When Rh2BaSb (R-3m) is calculated with r2SCAN meta-GGA, the cell volume per atom is 24.7 Å³ per atom. We ran HSE06 hybrid DFT on Ga2InPSb2 (Cm) and found that its cell volume per atom is 27.6 Å³ per atom. We ran PET-OMAD-S (machine-learned potential) on ordered MgIn0.75Ga0.25 (P4/mmm) and found that its cell volume per atom is 21.5 Å³ per atom. We ran DFT (PBEsol) on ordered Sr3Si0.5Ge0.5O (Pmn21) and found that its cell volume per atom is 25.1 Å³ per atom. When Ga4Al2Te3S3 (Cm) is calculated with HSE06+D3, the cell volume per atom is 26.3 Å³ per atom. When VZrHfS6 (Cm) is calculated with r2SCAN+D3(BJ), the cell volume per atom is 21.1 Å³ per atom. When Ni3Pt2B2 (C2/m) is calculated with r2SCAN meta-GGA, the cell volume per atom is 10.5 Å³ per atom. We ran HISS on CaSO (Imm2) and found that its cell volume per atom is 18.2 Å³ per atom. We ran r2SCAN+D3(BJ) on ordered Hf0.25Zr0.75S2 (Cm) and found that its cell volume per atom is 22.8 Å³ per atom. When NbTe4 (P4/mcc) is calculated with AM05, the cell volume per atom is 29.7 Å³ per atom. When it is measured, the volume is 27.67 Å³/atom (diffraction). We ran r2SCAN+D3(BJ)-ATM on OsOF3 (Cmcm) and found that its cell volume per atom is 11.7 Å³ per atom. We ran r2SCAN meta-GGA on MoTi2HfN4 (P2/m) and found that its cell volume per atom is 10.2 Å³ per atom. We ran r2SCAN meta-GGA on Zn4IrSc5 (P4/mmm) and found that its cell volume per atom is 18.1 Å³ per atom. When In5PAs4 (I4/mmm) is calculated with DFT (PBEsol), the cell volume per atom is 22.1 Å³ per atom. We ran r2SCAN meta-GGA on Ag7Au2 (C2/m) and found that its cell volume per atom is 17.3 Å³ per atom. We ran DFT (PBEsol) on Ga3NiMg2 (Cmcm) and found that its cell volume per atom is 15.8 Å³ per atom. We ran MEAM (force field) on Ni7Co2Fe3 (C2) and found that its cell volume per atom is 11.2 Å³ per atom. When FeSc2Si2 (C2/m) is calculated with r2SCAN meta-GGA, the cell volume per atom is 16.1 Å³ per atom. When Al11Cu (C2/m) is calculated with DFT (PBEsol), the cell volume per atom is 15.8 Å³ per atom. We ran HSE06 hybrid DFT on Sn2KSe4 (Cm) and found that its cell volume per atom is 34.1 Å³ per atom. When Sc4ZnC2Bi (P-6m2) is calculated with MACE-MPA-0 (machine-learned potential), the cell volume per atom is 18.2 Å³ per atom. When PdScSi (P-6m2) is calculated with DFT (PBEsol), the cell volume per atom is 16.2 Å³ per atom. When La3Zn2Ga (Cmmm) is calculated with PET-OMAD-S (machine-learned potential) (remark: doubtful: it relaxed to a cell whose proportions differ from the given one's by over 8%), the cell volume per atom is 24.9 Å³ per atom. When InPd6Sb (I4/mmm) is calculated with DFT (PBEsol), the cell volume per atom is 15.9 Å³ per atom. We ran PET-OMat-S (machine-learned potential) on Al3NiCoRh (P3m1) and found that its cell volume per atom is 12.5 Å³ per atom. When ordered In0.8Ga0.2P0.2Sb0.8 (Cm) is calculated with r2SCAN meta-GGA, the cell volume per atom is 31.8 Å³ per atom. When ZrTaAg (P4/nmm) is calculated with DFT (PBEsol), the cell volume per atom is 18.7 Å³ per atom. We ran DFT (PBEsol) on InAu (P21/m) and found that its cell volume per atom is 20.5 Å³ per atom. When AlSb is calculated with r2SCAN meta-GGA, the cell volume per atom is 29.5 Å³ per atom. Experimentally, AlSb (F-43m) has a volume of 28.86 Å³/atom (diffraction). We ran DFT (PBEsol) on hedyphane (Pb3Ca2As3O12Cl) and found that its cell volume per atom is 15.2 Å³ per atom. Experimentally, it has a volume of 15.23 Å³/atom (diffraction). We ran PET-OMAD-S (machine-learned potential) on LaIrSn3 (I4mm) and found that its cell volume per atom is 24.6 Å³ per atom. When Tl2MgCl4 (C2/m) is calculated with PET-MAD-S 1.6 (machine-learned potential), the cell volume per atom is 26.7 Å³ per atom.